Simulation summary

BeS (P-3m1) by rVV10 → calculated smallest direct gap 4.672 eV
PtTe5 (P2/m, monoclinic), [010]–[100] shear strain: +3.38% by rMS-RPBEl → density of states within about 0.2 eV of the Fermi level 0.269 states/eV per atom, energy relative to the unstrained cell 3.459 meV/atom, shear stress 1.153 GPa
RbInF2Cl2 (P4/mmm) by DFT-PBEsol → bulk modulus 41 GPa
YZrP2 (R-3m) by DFT-r2SCAN → energy of formation -1.71 eV per atom
MoPd3 (Pmmn) by DFT-HSE06 → volume 14.7 Å³ per atom
Ca4As2BrI (R-3m), +3% shear strain between [11-20] and [1-100] by DFT-PBEsol (remark: without LO-TO splitting) → top optical phonon 235 cm⁻¹
Pb2ScLiO6 (R3, rhombohedral), +1.6% strain along the [11-20] axis, no transverse cell relaxation by MACE-MPA-0 (machine-learned potential) → energy relative to the unstrained cell 1.703 meV/atom, uniaxial stress, positive in tension 2.579 GPa
ZnNaRbO2 (I4mm, tetragonal) by DFT-HSE06 → mean electron mass 0.52 electron masses
Ge2N2O (I4/mmm, tetragonal) by DFT-r2SCAN → volume 13.2 Å³ per atom [experiment: Ge2N2O (Cmc21): volume = 13.68 Å³/atom (diffraction)]
ordered Hg0.2Zn0.8Se0.2Te0.8 (Cm, monoclinic), under biaxial strain of +0.75% in the (001) plane by DFT-HSE06 → longest distance from Te to its first shell of neighbours 2.827 Å, strain normal to the (001) plane -0.795 %
Pt2FeHf (P4/mmm, tetragonal) by DFT-HSE06 → calculated band gap 0.00 eV
PbZr2GeS6Se2 (Cm, monoclinic) by r2SCAN+rVV10 → mean electron mass 0.60 electron masses